Computed values

| formula | symmetry | system | theory | remark | result | measured |
|---|---|---|---|---|---|---|
| CoNiPd | No. 44 | (001) biaxial strain, ε∥ = +1.6%, ε⊥ = 0 | MACE-MPA-0 (machine-learned potential) | - | strain energy per atom 8.331 meV per atom; mean in-plane stress (negative in compression) 6.342 GPa | - |
| TiO2-II | Pbcn | - | vdW-DF-C09 | - | V/N 10.2 Å3/atom | TiO2 (P42/mnm): volume 10.39 Å³/atom (300 K, diffraction) |
| AgScSeTe | No. 160 | - | DFT (PBEsol) | without LO-TO splitting | highest phonon wavenumber at q = 0 (without LO–TO splitting) 213 1/cm | - |
| C8H6N2O2S4 | No. 2 | under 1.5 GPa pressure | HISS | - | calculated Eg (direct) 2.121 eV; hole eff. mass (directional harmonic avg.) 0.663 mₑ | - |